{"formula": "trigonal CrTiNbN3", "sg": "P3m1", "case": "+2.25% biaxial strain in the (10-10) plane", "xc": "PBEsol", "DOS within ~0.2 eV of EF [states/eV per atom]": 0.414, "degree of spin polarisation around EF [%]": -5.54, "maximum local spin moment [μB]": 2.035, "total energy per atom referenced to zero strain [meV per atom]": 14.93, "average of the two in-plane principal stresses (tension taken as positive) [GPa]": 11.21}
{"formula": "trigonal ReTi2S2Se4", "sg": "P3m1", "xc": "r2SCAN+D3(BJ)", "volume per atom [Å³ per atom]": 21.3}
{"formula": "scheelite gadolinium niobate", "case": "-1.2% biaxial strain in the (001) plane", "xc": "PBEsol+SOC", "net magnetization [Bohr magnetons per atom]": 1.16}
{"formula": "tetragonal Co2NiPd", "sg": "P4/nmm", "xc": "HISS", "DOS within ~0.2 eV of EF [states/eV per atom]": 0.295, "degree of spin polarisation around EF [%]": -32.85, "maximum local spin moment [μB]": 2.318}
{"formula": "trigonal Hf2CoCu3Al2", "sg": "P3m1", "xc": "r²SCAN", "volume per atom [Å³ per atom]": 14.7}
{"formula": "monoclinic PbCuAsS4", "sg": "C2", "xc": "PBEsol", "DOS within ~0.4 eV of EF [states/eV per atom]": 0.354, "relative energy vs. the I-4 ordering with 100% heteroatomic pairs [meV per atom]": 6.409}
{"formula": "rhombohedral Cu2AlInO4", "sg": "R-3m", "case": "on the lattice of Cu2InGaO4", "xc": "SevenNet-l3i5 (machine-learned potential)", "elastic modulus C44 [GPa]": 30.25, "Poisson's ratio from the Hill-averaged bulk and shear moduli": 0.348, "polycrystalline longitudinal elastic wave velocity vl [km/s]": 5.791, "vt (polycrystal) [km/s]": 2.798, "Debye temperature from elastic constants [K]": 400.7}
{"formula": "bromoform (CHBr3)", "sg": "P63", "case": "at 4.5 GPa", "xc": "HSE06+D3", "a [Å]": 5.937, "lattice constant c [Å]": 6.348, "mass per unit volume [g/cc]": 4.332, "avg. NN distance rNN [Å]": 1.576, "min. H–1NN distance [Å]": 1.082, "maximum distance from H to its first-shell neighbors [Å]": 1.082}
{"formula": "sigma-Ta2Al", "sg": "P42/mnm", "case": "+1.2% biaxial strain in the (001) plane", "xc": "r²SCAN", "DOS within ~0.4 eV of EF [states/eV per atom]": 0.588, "total energy per atom referenced to zero strain [meV per atom]": 5.384, "average of the two in-plane principal stresses (tension taken as positive) [GPa]": 4.257}
{"formula": "cubic Nb6GaPt", "sg": "Pm-3", "xc": "AM05", "DOS within ~0.2 eV of EF [states/eV per atom]": 1.490}
{"formula": "Sc2In3AlN6", "sg": "P3m1", "case": "+3.6% biaxial strain in the (0001) plane, other dimensions held", "xc": "r²SCAN", "total energy per atom referenced to zero strain [meV per atom]": 43.36, "average of the two in-plane principal stresses (tension taken as positive) [GPa]": 15.84}
{"formula": "monoclinic NaGaCr2O8", "sg": "C2/m", "xc": "r²SCAN", "ΔEf [eV atom⁻¹]": -1.87}
{"formula": "C23H11F5Te2S2", "sg": "P-1", "xc": "HSE06+D3(BJ)", "calculated min. direct gap [eV]": 2.290, "Voigt–Reuss–Hill shear modulus [GPa]": 3.77, "Hill-averaged Young's modulus [GPa]": 10.02, "Poisson's ratio from the Hill-averaged bulk and shear moduli": 0.328}
{"formula": "Mg2LaZnAs3", "sg": "P63/mmc", "xc": "PBEsol", "volume per atom [Å³ per atom]": 24.2}
{"formula": "tetragonal Sn3O", "sg": "P4/mmm", "xc": "r²SCAN", "remark": "doubtful", "DOS within ~0.2 eV of EF [states/eV per atom]": 0.358, "mean Fermi speed [10⁵ m/s]": 9.146}
{"formula": "tetragonal CuPS3", "sg": "P42/mnm", "case": "at 3 GPa", "xc": "GAM", "calculated min. direct gap [eV]": 1.599, "measured": "CuPS3 (P42/mnm) at ambient pressure: band gap 2.2 eV (298 K, UV-vis diffuse reflectance)"}
{"formula": "rhombohedral InGaP2", "sg": "R3m", "case": "R3m order with 12% unlike pairs", "xc": "SCAN+rVV10", "remark": "doubtful: it includes the strain energy of another functional's geometry", "relative energy vs. the R3m ordering with 25% heteroatomic pairs [meV per atom]": -0.164}
{"formula": "rhombohedral Na3VTe4", "sg": "R3m", "xc": "PBEsol", "volume per atom [Å³ per atom]": 29.3}
{"formula": "cubic Ti2Ni6B", "sg": "Fm-3m", "xc": "PBEsol", "DOS within ~0.2 eV of EF [states/eV per atom]": 1.381}
{"formula": "tetragonal LaRhSiP", "sg": "P4/nmm", "xc": "PBEsol", "ΔEf [eV atom⁻¹]": -1.21}
{"formula": "CuReO4", "sg": "I41cd", "xc": "PBE0", "volume per atom [Å³ per atom]": 15.9}
{"formula": "tetragonal RhCo3Ni2Ga6", "sg": "I4/mmm", "xc": "mBEEF", "remark": "doubtful", "net magnetization [Bohr magnetons per atom]": 0.29}
{"formula": "monoclinic HfZrTi2O8", "sg": "Cm", "xc": "SevenNet-l3i5 (machine-learned potential)", "volume per atom [Å³ per atom]": 13.3}
{"formula": "trigonal Co3CuInSb", "sg": "P3m1", "xc": "r²SCAN", "DOS within ~0.2 eV of EF [states/eV per atom]": 0.615, "degree of spin polarisation around EF [%]": -42.73, "maximum local spin moment [μB]": 1.285}
{"formula": "rhombohedral MgSe (magnesium selenide)", "sg": "R3m", "xc": "HSE06", "calculated band gap [eV]": 3.65, "measured": "MgSe (zinc blende, F-43m): band gap 4.05 eV (300 K)"}
{"formula": "monoclinic C4H7BrINTe2", "sg": "Cc", "case": "-1% uniaxial strain along [001]", "xc": "r2SCAN+SOC", "remark": "doubtful", "CBM effective mass [m0]": 3.51}
{"formula": "triclinic C6H4ClNO2", "sg": "P1", "case": "at 2 GPa", "xc": "HSE06+D3(BJ)", "calculated band gap [eV]": 3.97}
{"formula": "PtSc2SnO6", "sg": "R3", "xc": "MGGAC", "DOS within ~0.2 eV of EF [states/eV per atom]": 0.711}
{"formula": "tetragonal Sc2Pd3Ag", "sg": "P4mm", "xc": "HSE06", "remark": "doubtful: it includes the strain energy of another functional's geometry", "ΔEf [eV atom⁻¹]": -0.84}
{"formula": "trigonal Si3GeSn2", "sg": "P3m1", "xc": "MACE-MPA-0 (machine-learned potential)", "bulk modulus B0 [GPa]": 62}
{"formula": "orthorhombic Cr2Ni2AgAu3", "sg": "Fmmm", "xc": "r²SCAN", "volume per atom [Å³ per atom]": 15.0}
{"formula": "hexagonal YNi4B", "sg": "P6/mmm", "case": "at 10 GPa", "xc": "SevenNet-0 (machine-learned potential)", "volume per atom [Å³ per atom]": 11.8}